According to r2SCAN+rVV10, averaged at 300 K, AgMgScCl6 in P312 has a mean hole mass of 2.77 mₑ.

According to a calculation of effective masses (r2SCAN on HSE06's structure, without spin-orbit coupling), Mg₄ScPS₄ in P4₂/m, no. 84 has a mean hole mass of 0.55 mₑ, a density-of-states mass of the electrons of 1.70 mₑ, an electron mass in the lightest direction of 0.36 mₑ, an electron mass in the heaviest direction of 9.25 mₑ, an electrons' distance to the next band at their edge of 0.25 eV and a density-of-states mass of the holes of 2.02 mₑ.

At the r2SCAN, averaged at 300 K level, LiIn₂SbO₆ in Pmn2₁, no. 31 shows a mean hole mass of 2.49 mₑ.

At the r2SCAN, averaged at 300 K level, Ba₂PbThO₆ in R-3, no. 148 shows a mean hole mass of 1.08 mₑ.

At the r2SCAN+rVV10, averaged at 300 K level, MgTiNi₂Bi₂ in I-42d, no. 122 shows a mean hole mass of 0.78 mₑ.

According to r2SCAN+rVV10, averaged at 300 K, Tl₃In₅Se₈ in P422, no. 89 has a mean hole mass of 0.47 mₑ.

At the r2SCAN, averaged at 300 K level, Bi2FeCrO6 in R3 shows a mean hole mass of 2.90 mₑ.

At the a calculation of effective masses (r2SCAN on HSE06's structure, without spin-orbit coupling) level, Sr2AlSbO6 in R3 shows a mean hole mass of 3.57 mₑ, a density-of-states mass of the electrons of 0.45 mₑ, an electron mass in the lightest direction of 0.40 mₑ, an electron mass in the heaviest direction of 0.59 mₑ, an electrons' distance to the next band at their edge of 3.02 eV and a density-of-states mass of the holes of 13.02 mₑ.

According to r2SCAN+rVV10, averaged at 300 K, Ba₃P₄ in Fdd2, no. 43 has a mean hole mass of 0.96 mₑ.

According to r2SCAN+rVV10, averaged at 300 K, NiCr2S4 in C2/m has a mean hole mass of 0.67 mₑ.

At the r2SCAN, averaged at 300 K level, Po₂TeO₆ in P-3m1, no. 164 shows a mean hole mass of 1.41 mₑ.

According to r2SCAN+rVV10, averaged at 300 K, LiSr₂CuAs₂ in Pmmn, no. 59 has a mean hole mass of 0.294 mₑ.

According to a calculation of effective masses (r2SCAN on HSE06's structure, without spin-orbit coupling), cubic strontium tin oxide has a mean hole mass of 1.87 mₑ, a density-of-states mass of the electrons of 0.23 mₑ, an electron mass in the lightest direction of 0.23 mₑ, an electron mass in the heaviest direction of 0.23 mₑ, an electrons' distance to the next band at their edge of 3.60 eV and a density-of-states mass of the holes of 5.41 mₑ.

According to r2SCAN+U, averaged at 300 K, Sr2CrSbO6 in C2/m has a mean hole mass of 3.35 mₑ.

When Ga2O3 (alpha (corundum, rhombohedral), R-3c) is measured, the electron mass is 0.316 m_e (film, along c, infrared ellipsometry). According to a calculation of effective masses (r2SCAN on HSE06's structure, without spin-orbit coupling), alpha-Ga2O3 in R-3c has a mean hole mass of 1.93 mₑ, a density-of-states mass of the electrons of 0.25 mₑ, an electron mass in the lightest direction of 0.26 mₑ, an electron mass in the heaviest direction of 0.26 mₑ, an electrons' distance to the next band at their edge of 3.98 eV and a density-of-states mass of the holes of 6.85 mₑ.

At the r2SCAN+rVV10, averaged at 300 K level, SnBrCl in Pnma, no. 62 shows a mean hole mass of 1.397 mₑ.

At the r2SCAN+rVV10, averaged at 300 K level, Ge₃Ir₂Se₃ in R-3, no. 148 shows a mean hole mass of 0.09 mₑ.

At the r2SCAN+rVV10, averaged at 300 K level, NaTlBi2S4 in P2/m shows a mean hole mass of 0.16 mₑ.

At the r2SCAN+rVV10, averaged at 300 K level, rubidium lead tribromide (RbPbBr₃) in P4/mbm, no. 127 shows a mean hole mass of 0.28 mₑ.

According to r2SCAN+rVV10, averaged at 300 K, CaMn₂AsP in P2₁/m, no. 11 has a mean hole mass of 0.48 mₑ.

According to r2SCAN+rVV10, averaged at 300 K, MgAsSe₂I in C2/m, no. 12 has a mean hole mass of 0.75 mₑ.

At the r2SCAN, averaged at 300 K level, LiCu₅Br₆ in P3m1, no. 156 shows a mean hole mass of 2.24 mₑ.

According to r2SCAN, averaged at 300 K, silver tetrachloroaurate (AgAuCl₄) in I-4, no. 82 has a mean hole mass of 1.87 mₑ.

At the r2SCAN+rVV10, averaged at 300 K level, mercury(I) bromide (HgBr) in P-3m1, no. 164 shows a mean hole mass of 0.94 mₑ.